Calculated properties

Formula	Space group	System	Functional	Remark	Result	experimental value
ordered GeS0.125Se0.875	Cm	+1.6% biaxial strain in the (001) plane	rev-vdW-DF2	-	theoretical direct band gap 0.998 eV	-
Hf2InLiO6	Pmm2	at 3 GPa	HSE06@PBE	-	theoretical direct band gap 3.944 eV	-
ZnHgCd3S5	Cm	-	PW91	-	theoretical direct band gap 0.822 eV	-
AlGa2N3	Cm	+3% uniaxial strain along [100]	MS2	-	theoretical direct band gap 2.520 eV	AlGa2N3 (alloy, P63mc): band gap 4.09 eV (film, photoluminescence peak)
WMo3Se3Te5	P3m1	-	HSE06@PBE	-	theoretical direct band gap 1.073 eV	-
SnHf2Pb3O9	Pm	-	GGA-PBEsol	doubtful: it relaxed to a cell whose proportions differ from the given one's by over 8%	theoretical direct band gap 2.843 eV	-
ordered ZnS0.2Se0.8	R3m	+0.5% biaxial strain in the (0001) plane	WC	-	theoretical direct band gap 1.426 eV	ZnS0.2Se0.8 (P63mc): band gap 2.84 eV (nanostructure, UV-vis absorption edge)
ScLiCs2Cl6	R-3m	-	WC	-	theoretical direct band gap 3.771 eV	-
TiHfPb2O6	I4/m	-0.8% biaxial strain in the (001) plane	GLLB-SC	-	theoretical direct band gap 3.914 eV	-
SnSi6Ge7	C2	+1% biaxial strain in the (100) plane, other dimensions held	GFN1-xTB (tight binding)	-	theoretical direct band gap 0.659 eV	-
SnGe3SSe3	R3m	-	GGA-PBEsol	-	theoretical direct band gap 0.444 eV	-
SiO2	Fddd	-0.5% uniaxial strain along [100]	r2SCAN meta-GGA	-	theoretical direct band gap 6.318 eV	unstrained SiO2 (P42/mnm): optical gap 8.75 eV (single crystal, 290 K, optical absorption threshold)
Mg3ZnO4	Cmmm	-	HSE06@PBE	-	theoretical direct band gap 5.076 eV	-
Ga6PAs5	Cm	-	WC	-	theoretical direct band gap 0.251 eV	-
ScN	P63mc	on the lattice of GaN	GGA-PBEsol	-	theoretical direct band gap 2.948 eV	unstrained ScN (rock-salt, Fm-3m): smallest direct gap 2.1 eV
Sc2O2Se	I4/mmm	at 9 GPa	HSEsol	-	theoretical direct band gap 3.208 eV	-
WSSe	-	sheet	GGA-PBE	-	theoretical direct band gap 1.841 eV	-
InAlAg2Te4	I-4	-1.6% biaxial strain in the (001) plane	AM05	-	theoretical direct band gap 0.719 eV	-
rhombohedral FeBiO3	R3c	at 15 GPa	PBE0	-	theoretical direct band gap 3.958 eV; maximum spin magnetic moment on a single atom 4.093 Bohr magnetons	FeBiO3 (R3c): ordered moment 3.9 μB (for Fe, give or take 0.2, including the spin that spreads onto neighbouring oxygen, at 5 K, by inelastic neutron scattering, on a single crystal)
wurtzite AlAs	-	+1.5% uniaxial strain along [1-100], other dimensions held	GW (G0W0@PBEsol)	-	theoretical direct band gap 2.430 eV	unstrained AlAs (zincblende, F-43m): smallest direct gap 3.14 eV (300 K, transmission)
TiSiO4	Pnc2	-3% biaxial strain in the (001) plane, other dimensions held	r2SCAN meta-GGA	-	theoretical direct band gap 3.421 eV	-
LaYGa2O6	P4/mmm	-	GGA-PBE	-	theoretical direct band gap 3.497 eV	-
SnSi11	P-4m2	+1% biaxial strain in the (001) plane	PBE+D2	-	theoretical direct band gap 0.274 eV	-
zinc-blende GaP	F-43m	+2% uniaxial strain along [110]	PW91	-	theoretical direct band gap 1.647 eV	unstrained GaP (F-43m): smallest direct gap 2.74 eV